First-principles data

According to r2SCAN+rVV10, Cs2NaBiBr6 (Fm-3m, no. 225) (remark: the crystal is unstable) has an energy to give off solid Br of 1.13 eV per Br atom.
According to r2SCAN meta-GGA, BaCaPt (Pnma, no. 62) has a density of 6.71 g/cm³, an energy above competing phases of 31 meV/atom, a cohesive energy of 4.00 eV/atom and a states at Fermi level of 0.32 per eV per atom.
At the r2SCAN+U+rVV10 level, MnIn2Cl4 (I4/mmm, no. 139) shows a formation energy of -1.21 eV/atom.
According to r2SCAN+rVV10, Hg2TaBr6 (P-1, no. 2) has a magnetic moment of 0.00 μB/atom.
According to r2SCAN meta-GGA, MgAl2S4 (Pmn21) has a formation energy of -1.38 eV/atom.
According to DD-r2SCANH with spin-orbit coupling, RbPO3 (P2_1/c, no. 14) has a theoretical band gap of 9.93 eV.
At the r2SCAN meta-GGA level, ScZrAl4 (F-43m, no. 216) shows a density of 3.81 g/cm³, an energy above competing phases of 1 meV/atom, a cohesive energy of 4.58 eV/atom and a states at Fermi level of 0.33 per eV per atom.
At the DFT (PBE) level, Mg5Be2B13 (R-3m, no. 166) shows a formation energy of -0.01 eV/atom.
At the DFT (PBE) level, PrB6 (Pm-3m, no. 221) shows a bulk modulus of 175 GPa.
At the r2SCAN meta-GGA level, ZrCoGe (P4/nmm) shows a bulk modulus of 129 GPa.
At the r2SCAN with spin-orbit coupling level, LuCuTe2 (P2/m) shows a valley splitting of the valence edge in r2SCAN of 0.000 meV.
At the r2SCAN meta-GGA level, Sc3CuAu2Al3 (P-62m, no. 189) shows a theoretical band gap of 0.00 eV.
According to r2SCAN meta-GGA, Li2Pd(CO3)2 (P-1, no. 2) (ISPIN = 1) has a density of 3.25 g/cm³ and a cohesive energy of 5.15 eV/atom.
At the r2SCAN meta-GGA level, BaRh6As4 (I4/mmm, no. 139) shows a magnetic moment of 0.00 μB/atom.
At the DFT (PBE) level, ErSF (Pnma, no. 62) shows a formation energy of -3.00 eV/atom.
According to r2SCAN+rVV10, SrMgSnF6 (Cmc2_1, no. 36) has a theoretical band gap of 3.45 eV.
According to r2SCAN meta-GGA, KMnO4 (Pnma, no. 62) has a formation energy of -1.56 eV/atom. When it is measured, the formation enthalpy is -813 kJ/mol (298 K).
At the r2SCAN meta-GGA level, Li3NiGa2 (I4_1/amd, no. 141) shows a density of 4.61 g/cm³, an energy above competing phases of 16 meV/atom, a cohesive energy of 2.83 eV/atom and a states at Fermi level of 0.35 per eV per atom.
At the r2SCAN meta-GGA level, Na2BaF4 (Pnma) shows a density of 4.08 g/cm³, an energy above competing phases of 83 meV/atom and a cohesive energy of 4.50 eV/atom.
According to r2SCAN+rVV10, Mg8O7(OH)2 (C2/m, no. 12) has a Debye mean of the sound speeds of 5.95 km/s, a highest sound speed in any direction of 9.96 km/s, a lowest sound speed in any direction of 4.39 km/s, an acoustic impedance of a polycrystal of 30.4 MRayl and a least lattice thermal conductivity at 300 K by Cahill's model of 1.71 W/(m K).
According to r2SCAN meta-GGA, Li2RaZrS4 (I-42m) has a magnetic moment of 0.00 μB/atom.
At the r2SCAN+rVV10 level, Rb2WSe4 (Pnma, no. 62) shows an energy to give off solid Se of 1.03 eV per Se atom and a mass that the first step gives off as Se of 35.3 %.
According to r2SCAN, from the elastic constants, Li4CrN3 (C2/m, no. 12) has a longitudinal sound speed of a polycrystal of 7.45 km/s, a shear sound speed of a polycrystal of 4.19 km/s and a Debye temperature from the elastic constants of 639 K.
At the r2SCAN+rVV10 level, Ag2MnO2 (R-3m, no. 166) shows a largest atomic moment of 2.97 μB, a magnetisation of 0.00 T, a size of the spin polarisation at Fermi level of 0.0 % and a lead of parallel spins over the best other order of -53 meV per magnetic atom.
According to r2SCAN+rVV10, KLaTc2O6 (P4/mmm, no. 123) has a density of 6.33 g/cm³, an energy above competing phases of -90 meV/atom and a cohesive energy of 5.93 eV/atom.
At the r2SCAN+U level, AcCoO3 (R-3c, no. 167) (ISPIN = 1) shows a volume of 11.6 Å³/atom.
According to r2SCAN meta-GGA, ScMgGa (F-43m, no. 216) has a formation energy of -0.35 eV/atom.
According to HSE06 hybrid DFT, LuAsO4 (P2/c, no. 13) has a volume of 11.0 Å³/atom. As measured, LuAsO4 (I41/amd) has a volume of 12.53 Å³/atom (diffraction).
According to r2SCAN+U, BaCo(TeO3)2 (P2_1, no. 4) has a theoretical band gap of 3.43 eV.
According to G0W0@HSE06, LiMnFe2O4 (P-1, no. 2) (start: HSE06) has a band gap by G0W0 from HSE06 of 1.06 eV, a least direct gap within one spin by G0W0 from HSE06 of 1.06 eV, a splitting of the conduction edge between the spins by G0W0 from HSE06 of 1.71 eV and a splitting of the valence edge between the spins by G0W0 from HSE06 of 2.06 eV.
According to r2SCAN+U, Cd2NiWO6 (R-3) has a density of 8.15 g/cm³ and an energy above competing phases of 49 meV/atom.
According to r2SCAN+U+rVV10, CaFeO2 (P-4m2) has a volume of 12.3 Å³/atom. When CaFeO2 (P4/mmm) is measured, the volume is 12.69 Å³/atom (diffraction).